{"formula": "hexagonal CdAg₃", "sg": "P6₃/mmc, hexagonal", "case": "+0.75% uniaxial strain along [0001]", "xc": "GGA-PBEsol", "average volume per atom [A^3/atom]": 17.4}
{"formula": "InAl5N3As3", "sg": "P3m1", "xc": "GGA-PBE", "average volume per atom [A^3/atom]": 17.0}
{"formula": "Mo2Se3Te", "sg": "P3m1", "xc": "PBE+D3(BJ)", "average volume per atom [A^3/atom]": 20.7}
{"formula": "monoclinic ordered InP₀.₂₅As₀.₅Sb₀.₂₅", "sg": "Pm, monoclinic", "xc": "GGA-PBE", "average volume per atom [A^3/atom]": 30.4}
{"formula": "trigonal Ni₂Zr₃CoSi₃", "sg": "P3m1, trigonal", "xc": "GGA-PBE", "average volume per atom [A^3/atom]": 16.8}
{"formula": "rhombohedral PbB₂GeO₆", "sg": "R-3, rhombohedral", "case": "+3% biaxial strain in the (0001) plane", "xc": "GGA-PBEsol", "average volume per atom [A^3/atom]": 11.2}
{"formula": "monoclinic Ga₂In₄PAs₅", "sg": "C2, monoclinic", "xc": "GGA-PBEsol", "average volume per atom [A^3/atom]": 25.8}
{"formula": "hexagonal Co₃Ti₃SiGe₂", "sg": "P-6, hexagonal", "xc": "MACE-MPA-0 (machine-learned potential)", "average volume per atom [A^3/atom]": 13.5}
{"formula": "orthorhombic PbSnGeSi", "sg": "Pmm2, orthorhombic", "case": "-3% biaxial strain in the (001) plane", "xc": "PET-OMAD-S (machine-learned potential)", "average volume per atom [A^3/atom]": 28.3}
{"formula": "hexagonal MoSSe", "sg": "P-6m2, hexagonal", "case": "-0.8% biaxial strain in the (0001) plane", "xc": "PBE+D3(BJ)", "average volume per atom [A^3/atom]": 18.2}
{"formula": "monoclinic BiSb₃Se₂Te₄", "sg": "Cm, monoclinic", "xc": "MACE-MPA-0 (machine-learned potential)", "average volume per atom [A^3/atom]": 33.6}
{"formula": "2H-WSSe", "sg": "P63mc", "xc": "GFN1-xTB (tight binding)", "average volume per atom [A^3/atom]": 17.8}
{"formula": "trigonal BaSi2", "sg": "P-3m1", "xc": "GGA-PBEsol", "average volume per atom [A^3/atom]": 24.7, "experiment": "volume = 25.20 Å³/atom (diffraction)"}
{"formula": "tetragonal ordered InAs₀.₅P₀.₅", "sg": "P-4m2, tetragonal", "case": "+2.4% biaxial strain in the (001) plane", "xc": "PET-OMAD-S (machine-learned potential)", "average volume per atom [A^3/atom]": 27.3}
{"formula": "rhombohedral WMnPb₂O₆", "sg": "R-3m, rhombohedral", "xc": "PBE+U", "average volume per atom [A^3/atom]": 14.0}
{"formula": "zinc-blende GaN", "sg": "F-43m, cubic", "case": "at 8 GPa", "xc": "Tersoff (force field)", "average volume per atom [A^3/atom]": 11.0, "experiment": "GaN (P63mc) at ambient pressure: volume = 11.52 Å³/atom (diffraction)"}
{"formula": "zinc-blende AlSb", "xc": "r²SCAN", "average volume per atom [A^3/atom]": 29.6, "experiment": "volume = 28.86 Å³/atom (diffraction)"}
{"formula": "orthorhombic ordered Mg₀.₅Zn₀.₅O", "sg": "Cmmm, orthorhombic", "xc": "GGA-PBE", "average volume per atom [A^3/atom]": 12.8}
{"formula": "rhombohedral CsSbF₆", "sg": "R-3, rhombohedral", "xc": "GGA-PBEsol", "average volume per atom [A^3/atom]": 18.3, "experiment": "volume = 18.62 Å³/atom (diffraction)"}
{"formula": "rutile VO₂", "sg": "P4₂/mnm, tetragonal", "xc": "GGA-PBE", "average volume per atom [A^3/atom]": 10.0, "experiment": "volume = 9.77 Å³/atom (diffraction)"}
{"formula": "monoclinic Zn₄Ni₃", "sg": "C2/m, monoclinic", "xc": "GGA-PBEsol", "average volume per atom [A^3/atom]": 13.5}
{"formula": "WC-type HfS", "sg": "P-6m2", "xc": "PET-OMat-S (machine-learned potential)", "average volume per atom [A^3/atom]": 17.1}
{"formula": "monoclinic ordered W₀.₅Mo₀.₅Te₂", "sg": "P2₁/m, monoclinic", "xc": "rVV10", "average volume per atom [A^3/atom]": 26.9}
{"formula": "monoclinic Pt₃PdGe₂Si₂", "sg": "Pm, monoclinic", "xc": "GGA-PBE", "average volume per atom [A^3/atom]": 16.1}